Computed values

Crystal	Symmetry	Functional	Remark	Result	expt.
Li2AuF5	I4/m, No. 87	r²SCAN	-	magnetization M 0.00 μ_B/atom	-
Tm2AlSi2	Immm, No. 71	GGA-PBE	-	average volume per atom 19.6 Å³/atom	volume 19.32 Å³/atom (diffraction)
2H-AuAlO2	-	GGA-PBE	-	density 9.26 g/cm3; E_compound − E_competing phases 20 meV atom⁻¹; atomisation energy per atom 5.04 eV per atom	-
Bi2MnFeO6	Pm, No. 6	r²SCAN+U+rVV10	-	density 7.94 g/cm3; E_compound − E_competing phases 47 meV atom⁻¹	-
LiYS2	R-3m, No. 166	r²SCANh	-	magnetization M 0.00 μ_B/atom	-
LiBiCuO4	Imma, No. 74	HSE06	-	calculated E_g 1.82 eV	-
Y12Pd2In3	I4/mmm, No. 139	r²SCAN	-	heat of formation -0.46 eV per atom	-
Ag2PdBr4	C2/m, No. 12	r²SCAN+rVV10	-	heat of formation -0.39 eV per atom	-
Ca5Pd3Sb2	R-3m, No. 166	r²SCAN+rVV10	-	density 5.34 g/cm3; E_compound − E_competing phases 146 meV atom⁻¹; atomisation energy per atom 3.81 eV per atom; total density of states (TDOS) at E_F 0.34 per eV per atom	-
CsNa2Sb	Pmmn, No. 59	r²SCAN+rVV10	-	density 3.28 g/cm3; E_compound − E_competing phases 5 meV atom⁻¹; atomisation energy per atom 2.02 eV per atom	-
SrNi2Pt3	P6/mmm, No. 191	r²SCAN	-	density 12.93 g/cm3; E_compound − E_competing phases 23 meV atom⁻¹; atomisation energy per atom 5.20 eV per atom; total density of states (TDOS) at E_F 0.59 per eV per atom	-
calcite-type CrBO3	-	r²SCAN	-	calculated minimum vertical gap between the valence and conduction bands 2.76 eV	-
AsCl6	R-3m, No. 166	r²SCAN+D4	-	magnetization M 0.00 μ_B/atom	-
NaB3O5	Cc, No. 9	GGA-PBE	-	average volume per atom 13.3 Å³/atom	NaB3O5 (P21/c): volume 11.12 Å³/atom (diffraction)
K2NaLiO2	Ibam, No. 72	HSE06	-	calculated E_g 4.27 eV	-
Ta2Co2NiSi	Ama2, No. 40	r²SCAN	-	maximum magnetic moment on an individual atom 0.22 μ_B; volume magnetization μ_0M 0.13 T; magnitude of the spin polarization at the Fermi level 12 %; ferromagnetic stabilization energy relative to the lowest competing magnetic order 1 meV per magnetic atom	-
Ba2FeRuO6	R-3m, No. 166	r²SCAN	-	heat of formation -2.18 eV per atom	-
CoZnGe	Imm2, No. 44	r²SCAN	-	B_0 129 GPa	-
GdAl4C4	P-3m1, No. 164	r²SCAN	-	B_0 159 GPa	-
ZrBeSi2	P4/nmm	GGA-PBE	-	heat of formation -0.49 eV per atom	-
PSI3	P21/m, No. 11	r²SCAN+D4	-	calculated minimum vertical gap between the valence and conduction bands 1.64 eV	-
RuReO4	P21	GGA-PBEsol	-	average volume per atom 10.5 Å³/atom	-
LiBr	R-3m, No. 166	r²SCAN+D4	-	magnetization M 0.00 μ_B/atom	-
AuCrTe2	R-3m	r²SCAN	-	maximum magnetic moment on an individual atom 3.12 μ_B; volume magnetization μ_0M 0.00 T; ferromagnetic stabilization energy relative to the lowest competing magnetic order -2 meV per magnetic atom	-
Lu6Co2Sn	Immm	r²SCAN	-	density 10.27 g/cm3; E_compound − E_competing phases 20 meV atom⁻¹; atomisation energy per atom 4.61 eV per atom	-
ZrGeAs	P4/nmm, No. 129	r²SCAN	-	density 6.98 g/cm3; E_compound − E_competing phases 73 meV atom⁻¹; atomisation energy per atom 4.96 eV per atom; total density of states (TDOS) at E_F 0.30 per eV per atom	-
CoPtO4	Pmn21, No. 31	r²SCAN	the magnetic order is undecided	magnetization M 0.17 μ_B/atom	-
CsRbCuP	Amm2, No. 38	GGA-PBE	-	density 4.02 g/cm3; E_compound − E_competing phases 7 meV atom⁻¹; atomisation energy per atom 2.41 eV per atom	-
LuTaO4	P2/c, No. 13	r²SCAN	-	average volume per atom 14.2 Å³/atom	volume 11.92 Å³/atom (diffraction)
Cs2Te	Pnma, No. 62	r²SCAN+rVV10	-	B_0 9 GPa	-
K2IrClF5	Cmcm, No. 63	r²SCAN	-	magnetization M 0.00 μ_B/atom	-
LiPdCrF6	P-31c	r²SCAN+U fit to orders, Monte Carlo	-	Curie temperature T_C by total-energy mapping 113 K	-